Simulation summary

Crystal	Symmetry	Method	Remark	Enthalpy of formation [eV/atom]	observed
HfNbGe₂Si₂	C2	MACE-MPA-0 (machine-learned potential)	-	-0.43	-
Zr₄As₅P₃	Pm	PBE	doubtful: it includes the strain energy of another functional's geometry	-0.89	-
Co₂PtSi₆	Immm	SevenNet-l3i5 (machine-learned potential)	-	-0.48	-
BaMnSb₂	I4/mmm	SCAN	not the ground state; doubtful: it includes the strain energy of another functional's geometry	-0.68	-
Zn₂Cd₂HgSe₅	P3m1	RPBE	doubtful: it includes the strain energy of another functional's geometry	-0.56	-
Pb₂CGe	R3m	PET-OMAD-S (machine-learned potential)	-	1.03	-
HfSnS₄	Pc	SevenNet-l3i5 (machine-learned potential)	-	-0.80	-
PbGa₅P₄	R3m	r2SCAN+rVV10	doubtful: it includes the strain energy of another functional's geometry	-0.32	-
V₂Nb₂MoC₅	R3̄m	PBE	-	-0.39	-
Mn₂FeVO₆	P4/mmm	PBEsol	-	-1.30	-
Ni2In-type Mg₂Sn	-	PBEsol	-	-0.16	Mg2Sn (Fm-3m): formation enthalpy -75 kJ/mol (experimental value quoted from earlier work)
BaSrMnSnO₆	P3m1	PBE	-	-2.12	-
TlMnFeF₆	C2/c	PBE+U	-	-2.66	-
InLiO	P4₂22	PBE	-	-1.00	-
TiSi₃O₈	C2/m	PBE	-	-2.59	-
TaNbN₂	P6̄	r2SCAN+SOC	doubtful: it includes the strain energy of another functional's geometry	-1.34	-